First-principles data

r2SCAN+rVV10 run on Na2ZnI4 (Pnma) finished: ΔEf = -1.12 eV/atom
r2SCAN+U run on Cd2FeSbO6 (R3) finished: ΔEf = -1.60 eV/atom
DFT (r2SCAN) run on SmZrPt6 (Fm-3m) finished: ΔEf = -1.05 eV/atom
DFT (r2SCAN) run on Pb15Ti16ReO48 (Cm) finished: ΔEf = -2.48 eV/atom
DFT (r2SCAN) run on Pd2Cd (Pnma) finished: ΔEf = -0.37 eV/atom
DFT (r2SCAN) run on Zr2PtSi2 (Immm) finished: ΔEf = -1.10 eV/atom
DFT (r2SCAN) run on Ca2ScTaO6 (P2_1/c) finished: ΔEf = -3.51 eV/atom
DFT (r2SCAN) run on CuCd2InS4 (I-42m) finished: ΔEf = -0.71 eV/atom
DFT (r2SCAN) run on La5Tl2Bi2 (Cmce) finished: ΔEf = -0.86 eV/atom
DFT (PBEsol) run on epsilon-Ag3Sn (Pmmn) finished: ΔEf = -0.05 eV/atom [measured: formation enthalpy -18.76 kJ/mol (298.15 K, solid-state EMF at 327-427 K)]
DFT (r2SCAN) run on Ga14AlVO24 (P1) finished: ΔEf = -2.19 eV/atom
hybrid DFT (HSE06) run on hexagonal yttrium oxysulfide finished: ΔEf = -3.38 eV/atom
DFT (r2SCAN) run on Ca2NiB (P-6m2) finished: ΔEf = -0.11 eV/atom
DFT (r2SCAN) run on Y3BiS6 (P2_1/m) finished: ΔEf = -1.89 eV/atom
DFT (r2SCAN) run on rhombohedral perovskite lanthanum aluminate finished: ΔEf = -3.62 eV/atom [measured: formation enthalpy -1801.6 kJ/mol (perovskite, 298 K)]
r2SCAN+rVV10 run on Sn(SCN)F (Pnma) finished: ΔEf = -0.65 eV/atom
r2SCAN+U+rVV10 run on CoCrTeO6 (P2_12_12) finished: ΔEf = -1.41 eV/atom
DFT (r2SCAN) run on BiZr4Te3 (P-6m2) finished: ΔEf = -0.81 eV/atom
DFT (r2SCAN) run on ErPtIn (P-62m) finished: ΔEf = -1.14 eV/atom
DFT (r2SCAN) run on SrRhCu (Imma) finished: ΔEf = -0.20 eV/atom
DFT (r2SCAN) run on SrPbO3 (P-1) finished: ΔEf = -1.82 eV/atom [measured: SrPbO3 (Pnma): formation enthalpy -949.4 kJ/mol (powder, 298.15 K, isoperibol solution calorimetry in 6M HCl)]
rev-vdW-DF2 run on LiBiO2 (P4/nmm) finished: ΔEf = -1.56 eV/atom
DFT (r2SCAN) run on Eu3Ti2O5 (Immm) finished: ΔEf = -2.96 eV/atom
DFT (r2SCAN) run on Ba2Lu2O5 (Ima2) finished: ΔEf = -3.37 eV/atom